Nb2TiCN2 in #44 (uniaxially strained by +2.25% along [001]) was studied in PBE, where its density of states within about 0.2 eV of the Fermi level equals 0.346 states/eV per atom.
Hf2SnSiO8 in I-4m2 (-4.5% biaxial strain in the (110) plane) was studied in r2SCAN, where its strain normal to the (110) plane equals 5.485 %.
CoNiGeSi in P21 was studied in rVV10, where its density of states within about 0.2 eV of the Fermi level equals 0.475 states/eV per atom.
Within r2SCAN, GaAl3S4 in I-42m (at 2.5 GPa) is found to have a calculated band gap of 0.00 eV.
Within PBE, ZnCdMgO3 in #156 is found to have a mean electron mass of 0.21 m_e.
Within LDA, Ti2WTa4C7 in #8 (-2.4% equibiaxial strain in (001)) (remark: doubtful: the average over energy may be far from the value at the Fermi level itself, and can even change the other way) is found to have a density of states within about 0.4 eV of the Fermi level of 0.316 states/eV per atom.
AlCu in P21/m was studied in PBEsol, where its lattice constant a equals 6.199 Å, its lattice constant b equals 2.703 Å, its lattice constant c equals 6.761 Å, its density equals 5.571 g/cm³, its mean distance to the nearest neighbour equals 2.505 Å and its β of the conventional cell equals 107.7 °. In the lab, AlCu (η, C2/m) shows a density of 5.31 g/cm³.
GePbCSn in #156 was studied in r2SCAN+rVV10 (remark: doubtful: it includes the strain energy of another functional's geometry), where its energy of formation equals 0.77 eV/atom.
HfZr2TiS8 in P-42m was studied in PBE, where its energy of formation equals -1.25 eV/atom.
WMoO6 in Amm2 (-2% biaxial strain in the (001) plane) was studied in PBEsol, where its volume equals 13.7 Å³/atom.
IrSi2 in #225 (uniaxially strained by +2.4% along [001]) was studied in PBEsol, where its volume equals 15.3 Å³/atom.
Within PET-OMat-S+D3(BJ) (machine-learned potential), InTe in #194 (in the InSe lattice) is found to have a bulk modulus of 57 GPa. In the lab, InTe (I4/mcm) shows a bulk modulus of 28.7 GPa (high-pressure diffraction).
Within PBE, ordered MgS0.5Se0.5 in #115 (-1% equibiaxial strain in (001)) is found to have a volume of 25.4 Å³/atom.
Within PBE, ordered Ge0.25Si0.75 in #12 (uniaxially strained by -0.75% along [100]) is found to have a longest distance from Ge to its first shell of neighbours of 2.449 Å and a mean transverse strain of 0.132 %.
Within HSE06, ordered PbZr0.5Ti0.5O3 in #99 is found to have a calculated smallest direct gap of 4.022 eV.
NbPb2ScO6 in #38 was studied in PBEsol, where its lowest optical phonon at the zone centre (negative if imaginary) equals 45.74 cm⁻¹, its mean electronic relative permittivity equals 6.303 and its long-wavelength refractive index (mean over directions) equals 2.510.